Simulation summary

r2SCAN run on L11 PtCu (R-3m) finished: ΘD (elastic) = 323.3 K [expt.: Debye temperature 314 K (from the low-temperature heat capacity, on a sample with 50.44 at.% Pt)]